Computed values

[GGA-PBEsol] Ca1 O6 Sn2 Sr1 in I-42m, tetragonal: cell parameter a = 5.609 Å, unit-cell edge length c = 8.205 Å, density = 5.933 g/cm3, mean nearest-neighbour distance = 2.145 Å, average distance from Sn to its 6 nearest neighbors = 2.055 Å
[PW91] NaTaO3 in R-3: average electron effective mass = 2.24 m_0
[GGA-PBEsol] Co1 Fe1 (001) in Imma, orthorhombic, film thickness 4.0 Å: E_vac − EF = 4.91 eV
[DFT-LDA] K3 Li1 Nb4 O12 in R3m, rhombohedral: average electron effective mass = 0.74 m_0
[r²SCAN] Ta1 W1 (010) in P2/m, monoclinic, film thickness 20.4 Å: surface energy γ = 3.02 J/m²
[PET-MAD-S 1.6 (machine-learned potential)] Pb4 Se3 Te1 in R3m, rhombohedral: cell volume per atom = 31.8 Å^3/atom
[GGA-PBE] Cu1 Mn3 N1 in R-3m, rhombohedral (remark: not the ground state): density of states N(E) averaged over approximately EF ± 0.4 eV = 1.099 states/eV per atom, spin polarization near the Fermi level = -7.47 %, maximum site-projected spin moment = 1.549 μ_B [experiment: Cu1 Mn3 N1 (tetragonal, P4/mmm): ordered moment = 2.85 μB (for Mn, Mn I and II sites, approximate)]
[r2SCAN+rVV10] Cr2In in I4/mmm, (110) surface, 6.4 Å film: density of states N(E) averaged over approximately EF ± 0.2 eV = 0.919 states/eV per atom
[GGA-PBE] Au1 Pd1 in R-3m, rhombohedral: calculated energy band gap = 0.00 eV
[DFT-LDA] Ga4P2AsSb in Cm, (010) surface, 4.0 Å film: electron affinity = 3.86 eV
[GGA-PBEsol] C1 Ge3 Si3 Sn1 (010) in Cm, monoclinic, film thickness 5.8 Å: surface energy γ = 1.08 J/m²
[rigid-ion Morse (force field)] Ba2 O4 Ti1 in I4/mmm, tetragonal: cell volume per atom = 15.3 Å^3/atom [experiment: Ba2 O4 Ti1 (P21/c): volume = 17.65 Å³/atom (diffraction)]
[DFT-LDA] Al2 Ga2 Ge1 O8 in C2/m, monoclinic: hole conductivity effective mass (directional harmonic mean) = 2.689 m_0
[r²SCAN] cubic BAs (110) in F-43m, cubic, film thickness 8.5 Å: mean nearest-neighbour distance = 2.034 Å, film thickness t from the outermost nuclear positions = 7.114 Å, closest atom–atom distance = 2.001 Å
[r²SCAN] CoB in Pnma, (100) surface, 10.2 Å film: surface energy γ = 3.33 J/m²
[GGA-PBEsol] Al1 Ga1 P2 (11-20) in P3m1, trigonal, film thickness 9.6 Å: electron affinity = 4.06 eV
[PET-OMAD-S (machine-learned potential)] Ag in Fm-3m, (111) surface, 12.0 Å film: surface energy γ = 0.98 J/m² [experiment: Ag (Fm-3m): mean surface energy = 1.14 J/m²]
[GGA-PBEsol] VPtSi in F-43m, (110) surface, 8.1 Å film: total magnetic moment per atom = 0.31 μB/atom
[GGA-PBEsol] Al2 Se3 (010) in Cc, monoclinic, film thickness 6.7 Å: electron affinity = 3.90 eV
[GGA-PBE] Al4 Cu1 Pt1 (11-20) in R-3m, rhombohedral, film thickness 6.2 Å: density of states N(E) averaged over approximately EF ± 0.2 eV = 0.418 states/eV per atom
[GGA-PBEsol] O3 W1 in Pm-3m, cubic, neutral Ar(i), 32-atom cell, O-rich growth conditions: energy of formation = 1.77 eV
[r²SCAN] Hf1 O3 Pd1 (11-20) in R-3, rhombohedral, film thickness 8.2 Å (remark: doubtful: the cells may differ in a second way, such as a distortion that only some of them made, so their differences needn't come from the stated change): calculated direct gap Eg,dir = 0.876 eV
[SevenNet-l3i5 (machine-learned potential)] NbW2CN2 in P3m1, Hf substituting for Nb, 1 in 4: substitution energy = -0.82 eV
[rev-vdW-DF2] Zr2WTiSe8 in C2/m, sheet, 1 layer: mean nearest-neighbour distance = 2.592 Å, distance between the outermost atomic planes = 3.296 Å, cell parameter a = 7.160 Å, cell length b = 12.41 Å
[optB88-vdW] LaRhGe3 in I4mm, (100) surface, 8.9 Å film: E_vac − EF = 4.03 eV
[HSE06@PBE] Cd2 Mg1 Te3 (010) in Imm2, orthorhombic, film thickness 6.9 Å: electron affinity = 3.48 eV
[PBE+D3(BJ)] Al4 As4 Ga1 Sb1 in Cm, monoclinic, Ge(As) (site 4 of 4), 1 of 12 replaced: calculated maximum bandgap in the neighbourhood of the Fermi energy = 0.256 eV, calculated energy gap between occupied and unoccupied states = 0.000 eV
[PBE+D3(BJ)] Be1 S3 Se1 Zn3 (11-20) in P3m1, trigonal, film thickness 5.6 Å (remark: doubtful: it includes the strain energy of another functional's geometry): surface energy γ = 0.57 J/m²
[GGA-PBE] Ti3TaNi2Al6 in P2/m, (100) surface, 20.2 Å film: E_vac − EF = 4.66 eV
[GGA-PBEsol] spinel CdAl2Se4, neutral Cd(Se), 28 atoms per supercell: mean radial shift ⟨Δr⟩ of the defect's first neighbours (negative if inward) = 0.155 Å, maximum host-atom displacement Δr_max = 0.232 Å
[GGA-PBE] alpha-MgH2 (100) in P4_2/mnm, tetragonal, film thickness 13.5 Å: surface energy γ = 0.55 J/m²
[DFT-LDA] LuScSi2O7 in C2, Sb substituting for Si, 1 in 8: calculated maximum bandgap in the neighbourhood of the Fermi energy = 2.028 eV, calculated energy gap between occupied and unoccupied states = 0.134 eV